DFT results

| compound | symmetry | case | functional | remark | result | experiment |
|---|---|---|---|---|---|---|
| ScAu4Sn | F-43m | - | PBEsol | - | formation energy -0.29 eV per atom | - |
| V3Ta2C2N3 | P-6m2 | - | r2SCAN+D3(BJ) | - | volume 9.6 Å³ per atom | - |
| body-centered cubic elemental tantalum | - | -1.2% axial strain in the [111] direction | WC | - | computed band gap 0.00 eV | unstrained Ta (Im-3m): band gap 0 eV (a metal, no gap) |
| ordered Al0.5Ga0.5Sb | P-4m2 | - | DD-RSH-CAM | - | computed band gap 1.07 eV | - |
| Sn2Ge2Se3Te | Pm | - | r2SCAN+rVV10 | - | formation energy -0.26 eV per atom | - |
| cubic perovskite calcium metastannate | - | - | HSE06 | - | volume 13.0 Å³ per atom | volume 10.97 Å³/atom (diffraction) |
| LuMn2Si2 | I4/mmm | - | PBEsol+SOC | - | density of states within about 0.2 eV of the Fermi level 0.516 states/eV per atom; largest spin moment on one atom 1.751 μB; largest orbital moment on one atom, in size 0.025 μB | - |
| YInSTe | R3m | - | HSE06 | - | lowest optical phonon at the zone centre (negative if imaginary) 53.88 cm⁻¹ | - |
| δ′-Ti2N | I41/amd | +1% biaxial strain in the (001) plane | GFN1-xTB (tight binding) | - | energy relative to the unstrained cell 1.490 meV/atom; mean in-plane stress, positive in tension 1.914 GPa | - |
| AuAgSr2O4 | C2/m | - | SevenNet-l3i5 (machine-learned potential) | - | formation energy -1.48 eV per atom | - |
| LiBS2 | I-42d | - | AFQMC | - | cohesive energy 4.381 eV/atom | - |
| Pb2MgS2Se | P-3m1 | - | r2SCAN | without LO-TO splitting | highest zone-center phonon 254 cm⁻¹ | - |
| ordered Si0.25Ge0.75S2 | I-42m | - | rVV10 | - | electron effective mass 0.25 electron masses | - |
| GaInCuAuTe2Se2 | P1 | - | optPBE-vdW | - | energy of mixing from AuCuInGaTe4 and AuCuInGaSe4 in the I-4 structure 6.190 meV/atom | - |
| CuCoY2C | P4/mmm | - | PBEsol | without LO-TO splitting | highest zone-center phonon 837 cm⁻¹ | - |
| YBaTe2F | P4/mmm | - | rMGGAC | - | hole mass (harmonic mean over directions) 0.441 m_e | - |
| Cr2Ti3 | R-3m | same cell size and shape as Ti3Mo2 | PBEsol | without LO-TO splitting | highest zone-center phonon 253 cm⁻¹ | - |
| AsPO2F2 | P1 | - | r2SCAN+D3(BJ) | - | highest zone-centre vibration of the computed cell 905.3 cm⁻¹ | - |
| H3OCl | R3m | - | HSE06+D3 | without LO-TO splitting | highest zone-center phonon 3047 cm⁻¹ | - |
| MgMo2O4 | Fd-3m | at 6 GPa | MS-PBEl | - | density of states within about 0.4 eV of the Fermi level 0.456 states/eV per atom | - |
| CsSrTlI6 | P312 | on the lattice of CsSrInI6 | r2SCAN | doubtful | mean electronic relative permittivity 3.578; long-wavelength refractive index (mean over directions) 1.892 | - |
| CsF2 | I4/mmm | - | PBEsol | - | density of states within about 0.2 eV of the Fermi level 0.460 states/eV per atom; mean Fermi velocity 4.977 10⁵ m/s | - |
| CsHgF | P4/nmm | - | PBEsol+D3 | - | shear modulus (Hill average) 13.53 GPa; Young's modulus (Hill average) 36.21 GPa; elastic constant C11 54.28 GPa; elastic constant C12 44.28 GPa; elastic constant C13 18.30 GPa | - |
| Lu2S | P6_3mc | - | HSE06 | - | volume 23.9 Å³ per atom | - |